First-principles data

- Co<sub>2</sub>NiGe<sub>2</sub> (space group R3m): SevenNet-l3i5 (machine-learned potential) volume 12 Å³/atom
- Ti<sub>2</sub>AuC (space group R3m): optPBE-vdW volume 14 Å³/atom
- HfIn6 (space group Fm-3m): DFT (LDA) volume 24 Å³/atom
- HgTl<sub>2</sub>PbCl<sub>4</sub> (space group C2/m), -2% biaxial strain in the (100) plane: SevenNet-l3i5 (machine-learned potential) volume 34 Å³/atom
- Hf<sub>2</sub>Ti<sub>2</sub>N<sub>4</sub>SO (space group Amm2): SevenNet-0 (machine-learned potential) volume 17 Å³/atom
- PtCu3 (space group Pm-3m): PET-OMAD-S (machine-learned potential) volume 12 Å³/atom
- Y<sub>2</sub>ZnGeO<sub>6</sub> (space group R3): DFT-PBEsol volume 11 Å³/atom
- PbCd5S6 (space group R3): DFT-PBEsol volume 26 Å³/atom
- AgBiOSe (space group P4/nmm), -3% biaxial strain in the (110) plane: DFT-PBEsol volume 18 Å³/atom
- YCo<sub>3</sub>B<sub>2</sub> (space group P6/mmm): DFT-PBEsol volume 11 Å³/atom [observed: volume 11.11 Å³/atom (diffraction)]
- RbMgSbI<sub>6</sub> (space group P312), at 2 GPa: BEEF-vdW volume 42 Å³/atom
- orthorhombic B19 TiNi: DFT (r2SCAN) volume 13 Å³/atom [observed: TiNi (P21/m): volume 13.68 Å³/atom (diffraction)]
- Ta<sub>2</sub>PdSb<sub>3</sub> (space group P-4m2): hybrid DFT (HSE06) volume 20 Å³/atom
- ordered Al<sub>0.5</sub>In<sub>0.5</sub>GaNAs (space group Pm), +4.5% biaxial strain in the (001) plane: DFT-PBEsol volume 18 Å³/atom
- RbAuS (space group Cmcm): PBEsol+D3(BJ) volume 27 Å³/atom [observed: volume 29.63 Å³/atom (diffraction)]
- Ga3AlN3Sb (space group P3m1): optB86b-vdW volume 15 Å³/atom
- ordered K<sub>0.5</sub>Na<sub>0.5</sub>LiSe (space group P4mm): r2SCAN+D3(BJ) volume 22 Å³/atom
- Na<sub>2</sub>Pd<sub>3</sub>O<sub>4</sub> (space group Immm): hybrid DFT (HSE06) volume 12 Å³/atom
- NbN (space group R3m): hybrid DFT (HSE06) volume 11 Å³/atom [observed: NbN (Fm-3m): volume 10.50 Å³/atom (diffraction)]
- Ca<sub>4</sub>RuN<sub>4</sub> (space group P-1): DFT-PBEsol volume 15 Å³/atom
- ordered CdS<sub>0.25</sub>Te<sub>0.75</sub> (space group P3m1): hybrid DFT (HSE06) volume 33 Å³/atom
- ordered BaLaIn<sub>0.5</sub>Ga<sub>1.5</sub>Al<sub>2</sub> (space group I4mm): DFT (r2SCAN) volume 27 Å³/atom
- Cs<sub>3</sub>Br<sub>2</sub>Cl (space group Cmcm): DFT-PBEsol volume 45 Å³/atom
- Y<sub>2</sub>ZrP<sub>3</sub> (space group I4/mmm): PET-OMat-S (machine-learned potential) volume 21 Å³/atom